MACE-MPA-0 (machine-learned potential) run on RuCoPbO₆ (space group P312, #149), at p = 2 GPa (remark: without LO-TO splitting) finished: top zone-centre optical mode = 572 cm^-1
PBEsol run on CdBe₄S₂Se₃ (space group Imm2, #44), under uniaxial strain of -1.5% in the [010] direction finished: lowest q = 0 optical phonon frequency ν_opt (minus sign if imaginary) = 48.01 cm^-1, one-third of the trace of the high-frequency dielectric tensor = 6.286, long-wavelength index of refraction (isotropic average) = 2.507
DD-PBE0+SOC run on calcium zinc oxysulfide (space group P6₃mc, #186) finished: theoretical smallest valence-to-conduction band gap at the same k-point = 4.458 eV; vs experiment: band gap 4.27 eV (powder, diffuse reflectance)
PBEsol run on Ga₃N₂As (space group Imm2, #44) finished: cell volume per atom = 14 A^3/atom